SrAg2PbS4 (I-42m), uniaxial [100] strain of -0.75% / PET-MAD-S 1.6 (machine-learned potential) (remark: without LO-TO splitting) / top optical phonon 321 cm⁻¹
Sc2AsSe (P6_3/mmc) / PET-OMat-S (machine-learned potential) (remark: without LO-TO splitting) / top optical phonon 264 cm⁻¹
MgCd2HgTe4 (P-42m), at 1 GPa / SG4 (remark: without LO-TO splitting) / top optical phonon 259 cm⁻¹
La2Co2AlSi (P4mm) / DFT (r2SCAN) (remark: without LO-TO splitting) / top optical phonon 358 cm⁻¹
Sc3AsS2 (Immm) / SevenNet-0 (machine-learned potential) (remark: without LO-TO splitting) / top optical phonon 242 cm⁻¹
HfW (P4/nmm) / DFT (PBEsol) (remark: without LO-TO splitting) / top optical phonon 185 cm⁻¹
AgLa2Y (I-4m2), at the lattice parameters of MgLa2Y / DFT (PBEsol) (remark: without LO-TO splitting) / top optical phonon 111 cm⁻¹
Cs2OsO2Br4 (C2/m) / SevenNet-l3i5+D3(BJ) (machine-learned potential) (remark: without LO-TO splitting) / top optical phonon 940 cm⁻¹
PbO (Pnma), at a pressure of 1 GPa / r2SCAN+rVV10 (remark: without LO-TO splitting) / top optical phonon 533 cm⁻¹
BaSnN2 (P4/nmm), at the lattice parameters of BaTiN2 / SevenNet-0 (machine-learned potential) (remark: without LO-TO splitting) / top optical phonon 628 cm⁻¹
CdHgTeSe (Cm) / DFT (PBEsol) (remark: without LO-TO splitting) / top optical phonon 177 cm⁻¹
SrSb2SnO6 (R3), at 4 GPa / DFT (PBEsol) (remark: without LO-TO splitting) / top optical phonon 622 cm⁻¹
InGaS2Se (Cmc2_1), uniaxial [010] strain of -0.75% / DFT (LDA) (remark: without LO-TO splitting) / top optical phonon 384 cm⁻¹
In2Al2NSb3 (P-4m2) / PET-OMAD-S (machine-learned potential) (remark: without LO-TO splitting) / top optical phonon 371 cm⁻¹
Mg5Se2Te3 (R3m) / DFT (r2SCAN) (remark: without LO-TO splitting) / top optical phonon 314 cm⁻¹
HfS2 (Pnma) / DFT (PBEsol) (remark: without LO-TO splitting) / top optical phonon 370 cm⁻¹ [experiment: HfS2 (1T, P-3m1): highest zone-centre phonon = 340.2 cm⁻¹ (300 K, Raman scattering)]
InVSe2 (P-6m2) / DFT (PBEsol) (remark: without LO-TO splitting) / top optical phonon 384 cm⁻¹
RbCsMgBrCl3 (I4mm), +1% isotropic strain within the (001) plane / PBEsol+D3(BJ)+SOC (remark: without LO-TO splitting) / top optical phonon 270 cm⁻¹
Ca2BiSb2 (Immm) / HISS (remark: without LO-TO splitting) / top optical phonon 183 cm⁻¹
cubic BAs (F-43m), [110]–[001] shear strain: +5.4% / DFT (r2SCAN) (remark: without LO-TO splitting) / top optical phonon 727 cm⁻¹ [experiment: unstrained BAs (zinc blende, F-43m): highest zone-centre phonon = 698 cm⁻¹ (single crystal, 294 K, Raman spectroscopy)]
Li2SnI6 (R-3) / vdW-DF3-opt2 (remark: without LO-TO splitting) / top optical phonon 238 cm⁻¹
In2Te (C2/m), -4.5% isotropic strain within the (001) plane / DFT (PBEsol) (remark: without LO-TO splitting) / top optical phonon 141 cm⁻¹
Mg2HfTiO6 (R3), uniaxial [0001] strain of +1.5% / DFT (r2SCAN) (remark: without LO-TO splitting) / top optical phonon 769 cm⁻¹
Fe2O3 (R-3c) / DFT (r2SCAN) (remark: doubtful: the run may have ended in a false, metastable or unconverged electronic or spin state; without LO-TO splitting) / top optical phonon 678 cm⁻¹ [experiment: highest zone-centre phonon = 614 cm⁻¹ (corundum-type alpha, powder, Raman)]